Computed values

LDA+U run on Ti4AlN3 in P63/mmc, +1% biaxial strain in the (10-10) plane finished: strain-induced change in total energy = 2.953 meV atom⁻¹, avg. in-plane stress (+ = tension) = 4.242 GPa
rMS-RPBEl run on FeIrPt6 in I4/mmm finished: cell volume per atom = 14.6 Å3/atom
HISS run on UCuP2 in I4/mmm finished: net magnetization = 0.49 μB/atom; vs experimental value: net moment = 0.245 μB/atom (by magnetic measurements, on a single crystal)
r2SCAN meta-GGA run on Ti2Pt3 in Cmcm, +0.8% uniaxial strain along [001] finished: first-shell Pt bond distance (max.) = 3.099 Å, average lateral strain = -0.222 %